First-principles data

ordered W0.5Mo0.5Si2 [Cmmm] by DFT-PBE => enthalpy of formation -0.42 eV per atom
zinc-blende GaSb (110) surface, 8.8 Å thick film by DFT-r2SCAN => valence band maximum below the vacuum level 4.74 eV; vs observed: ionisation energy 4.76 eV (single crystal, (110) face, photoelectric threshold)
InS, point defect I_S in a sheet, 1/18 substitution by HSE06+D3(BJ) => computed widest gap in the density of states around E_F 2.393 eV, computed HOMO-LUMO energy gap ΔE_HL 0.000 eV, M_tot per cell 0.999 Bohr magnetons, largest atomic spin magnetic moment 0.033 Bohr magnetons
Ga2SbBi (110) surface [I-42d], 6.7 Å thick film by DFT-PBE => valence band maximum below the vacuum level 4.18 eV
SrAuSi3 (100) surface [I4mm], 6.7 Å thick film by DFT-PBE => work function φ 3.92 eV
3R-MoSe2, free-standing 2D crystal, 3L by DFT (LDA) (remark: doubtful) => valence band maximum below the vacuum level 5.25 eV
TiH2, (111) film, about 8 Å thick, with I for the outermost H by optB86b-vdW => computed band gap 0.00 eV
La2YLuO6 (11-20) surface [P3m1], 5.6 Å thick film by DFT-PBEsol => surface energy per unit area 1.27 J/m2
ordered W0.5Mo0.5Te2 [Pmn2_1] by PBE+D3(BJ) => a-axis length 3.485 Å, unit-cell parameter b 6.293 Å, cell parameter along the c axis 13.41 Å, calculated density 8.923 g cm⁻³, average nearest-neighbor distance 2.738 Å, mean interlayer distance 6.705 Å
Ga4TeSe2S [P3m1], point defect Ga_S^{0}, 32-atom supercell by PBE+D3(BJ) (remark: doubtful) => M_tot per cell 0.959 Bohr magnetons
Al3S4 [Fd-3m], point defect Vac_S^{0}, 56-atom host supercell, Al-rich regime by PET-MAD-S 1.6 (machine-learned potential) => formation energy -0.93 eV
L12 ZrIr3 [Pm-3m], (111) surface, 4.6 Å film by DFT-PBE => computed band gap 0.00 eV
IrPtSi2 [P2_1/m], point defect In_Si (6-fold site), 1/16 substitution by DFT-PBEsol => a-axis length 5.460 Å, unit-cell parameter b 3.534 Å, cell parameter along the c axis 6.115 Å, doped-site bond distance d_avg, averaged over the 6 nearest neighbours 2.651 Å, change in average atomic volume 1.760 %
WMoN2 [P3m1] by WC => DOS within ~0.4 eV of E_F 0.656 states/eV per atom
Hf3Si3N8 [Pm] by DFT-PBEsol => calculated density 6.533 g cm⁻³, average nearest-neighbor distance 1.819 Å, a-axis length 8.089 Å, unit-cell parameter b 3.145 Å, cell parameter along the c axis 8.158 Å, β (conventional cell) 116.3 deg
hexagonal MoTe2, free-standing 2D crystal, 2L by vdW-DF-cx => conduction band minimum below the vacuum level 3.82 eV; vs observed: MoTe2 (P63/mmc): electron affinity 4.14 eV (film, 5.6 nm, UPS valence edge combined with the Tauc gap)